First-principles data

According to PBEsol, rhombohedral V2MgS3 in R-3c, rhombohedral has a mean atomic volume of 15.1 Å^3/atom.

According to r2SCAN, monoclinic HfO2 in P2_1/m, monoclinic has a mean atomic volume of 11.6 Å^3/atom. Experimentally, HfO2 (P21/c) has a volume of 11.53 Å³/atom (diffraction).

According to the learned potential PET-MAD, at its own relaxed structure and not DFT's, rhombohedral Al3BiTe6 in R3, rhombohedral has a V0 (MLIP-relaxed structure) of 36.27 Å^3/atom, an E_f (MLIP energies, MLIP-relaxed geometries) of -0.390 eV/atom and a ΔE_MLIP vs. competing phases (all phases MLIP-relaxed) of 116 meV/atom.

According to r2SCAN+U, orthorhombic RuNiNaO4 in Pmc2_1, orthorhombic has a highest magnetic moment on any atom of 1.56 μB, a net magnetization of 0.16 T, an absolute DOS spin polarization at EF of 36 % and an E(lowest non-FM order) − E(FM) of -101 meV per magnetic atom.

At the r2SCAN level, LiBe3BO5 in Pmn21 shows an incompressibility of 205 GPa.

According to r2SCAN, orthorhombic Au4TiLa2O2 in Cmce, orthorhombic (NM calculation) has a computed bandgap of 0.00 eV.

According to r2SCAN+U, by a search for non-collinear orders, Li8Mn3Hf4O15 in Cm has a net magnetic moment (non-collinear calculation) of 0.00 μB per formula unit.

At the r2SCAN level, rhombohedral La3SrSbSe4 in R3, rhombohedral shows a mean atomic volume of 29.5 Å^3/atom.

At the r2SCAN level, monoclinic Ba2SiSb6 in C2/m, monoclinic shows a mean atomic volume of 33.5 Å^3/atom.

At the r2SCAN level, rhombohedral IrFe3Y2 in R-3m, rhombohedral shows a mean atomic volume of 17.1 Å^3/atom.

According to HSE06, CdZnS2 in Pmn21 has a mean atomic volume of 22.6 Å^3/atom.

At the r2SCAN level, orthorhombic FeLaGeSi(010) surface in Cmcm, orthorhombic shows a surface energy γ of 1.36 J m⁻².